DFT results

Ir7V (Fm-3m, cubic) by DFT (LDA) → volume 13.6 Å³/atom
Rb2LiAlF6 (P-3m1), -1% biaxial strain in the (11-20) plane by DD-PBE0+SOC → theoretical smallest direct gap 13.18 eV
ordered In0.2Al0.8P0.2As0.8 (R3m, rhombohedral), under uniaxial strain of -1.5% in the [0001] direction by DFT-r2SCAN → static dielectric constant 10.7
ordered Ba0.5Ca1.5Zn (P4mm, tetragonal) by DFT-HSE06 → density of states within about 0.4 eV of the Fermi level 0.734 states/eV per atom
α-Bi2O5Se, +1.6% strain along the [001] axis, no transverse cell relaxation by MACE-MPA-0+D3(BJ) (machine-learned potential) → energy relative to the unstrained cell 1.498 meV/atom, uniaxial stress, positive in tension 1.843 GPa
tetragonal S2Si, -0.8% (100) biaxial strain by DFT-r2SCAN → energy relative to the unstrained cell 0.835 meV/atom, mean in-plane stress, positive in tension -0.676 GPa
In7PSb6 (I-4m2, tetragonal) by DFT-r2SCAN → volume 33.7 Å³/atom
BiInNa2S4 (P2/m, monoclinic) by DFT-r2SCAN → volume 22.5 Å³/atom
ordered ZrS0.5SeTe0.5 (Pm, monoclinic), +2.4% strain along the [001] axis, no transverse cell relaxation by r²SCAN+D3(BJ) → mean distance to the nearest neighbour 2.670 Å, shortest distance from Se to its first shell of neighbours 2.675 Å, longest distance from Se to its first shell of neighbours 2.714 Å
Sb2ScZr3 (P-4m2, tetragonal) by DFT-HSE06 → volume 22.3 Å³/atom
Mo4TaW (Cmmm, orthorhombic) by DFT-r2SCAN → formation energy -0.10 eV/atom
LiCdP (R-3m) by DFT (LDA) → formation energy -0.44 eV/atom
IrTe2Tl (P-3m1, trigonal) by DFT-HSE06 (remark: without LO-TO splitting) → highest zone-center phonon frequency 186 cm-1
Ga3AlPSb3 (R3m) by MACE-MPA-0 (machine-learned potential) → formation energy -0.19 eV/atom
ordered Al0.5In0.5Sc (P4/mmm, tetragonal) by DFT (LDA) (remark: doubtful: it includes the strain energy of another functional's geometry) → formation energy -0.48 eV/atom
Ca2HgNSb (P4/mmm, tetragonal) by LDA (VWN) → density of states within about 0.2 eV of the Fermi level 0.285 states/eV per atom
YCo2B2 (I4/mmm) by GAM (remark: doubtful: it relaxed to a cell whose proportions differ from the given one's by over 8%) → density of states within about 0.2 eV of the Fermi level 0.537 states/eV per atom
La2AgGa3 (P3m1), at 1.5 GPa by DFT-PBEsol (remark: without LO-TO splitting) → highest zone-center phonon frequency 192 cm-1
Ag2AuCaY2 (I4mm, tetragonal) by DFT-PBEsol → density of states within about 0.4 eV of the Fermi level 0.677 states/eV per atom
Ag2CaGeS4 (I222, orthorhombic) by r²SCAN+D3(BJ) (remark: doubtful) → static dielectric constant 14.3
AlMg6Sn (P4/mmm, tetragonal), keeping the Mg6GaAl lattice by DFT-HSE06 → theoretical band gap 0.00 eV
AgRhTi (C2/c, monoclinic) by DFT-PBEsol (remark: without LO-TO splitting) → highest zone-center phonon frequency 250 cm-1
BaO3Sb (R-3, rhombohedral), -0.75% (11-20) biaxial strain by DFT-r2SCAN → theoretical smallest direct gap 2.113 eV; vs experiment: unstrained BaO3Sb (breathing-distorted cubic perovskite, Fm-3m): smallest direct gap = 2.54 eV (powder, 300 K, diffuse reflectance spectroscopy)
ordered FrCs3Te1.5Se0.5 (Fmm2, orthorhombic) by LDA+SOC (remark: doubtful: it includes the strain energy of another functional's geometry) → formation energy -1.03 eV/atom
HfP2ScTi2 (I4mm, tetragonal) by DFT-r2SCAN → resistivity times mean free path, ρλ (along c) 31.11 10⁻¹⁶ Ω m²
TlInZnSiTe4 (I222) by r²SCANh+SOC → volume 30.8 Å³/atom
Ag2GeSSe2 (Imm2, orthorhombic) by DFT-r2SCAN → lowest optical phonon at the zone centre (negative if imaginary) 14.63 cm⁻¹
CoPrSi (P4/nmm, tetragonal) by MS-B86bl (remark: 4f moments left out) → density of states within about 0.2 eV of the Fermi level 0.448 states/eV per atom, spin polarisation near the Fermi level 58.91 %, largest spin moment on one atom 0.390 μB
CGaHf2 (R-3m, rhombohedral), under uniaxial strain of +1.5% in the [11-20] direction by SevenNet-l3i5 (machine-learned potential) (remark: without LO-TO splitting) → highest zone-center phonon frequency 500 cm-1
Al2LaSc (Fm-3m, cubic) by PET-OMAD-S (machine-learned potential) → formation energy -0.33 eV/atom
Cd3Mg3SeTe5 (P3m1, trigonal) by DFT-r2SCAN → lowest optical phonon at the zone centre (negative if imaginary) 19.64 cm⁻¹, mean lattice thermal conductivity at 300 K 4.730 W/(m K), lattice thermal conductivity across the c axis at 300 K 5.481 W/(m K), mean lattice thermal conductivity at 300 K with a single isotope of each element 4.846 W/(m K)
Ta2O5 (C2/m), +1% biaxial strain in the (100) plane by r²SCAN+D3(BJ)-ATM+SOC → energy relative to the unstrained cell 1.744 meV/atom, mean in-plane stress, positive in tension 1.638 GPa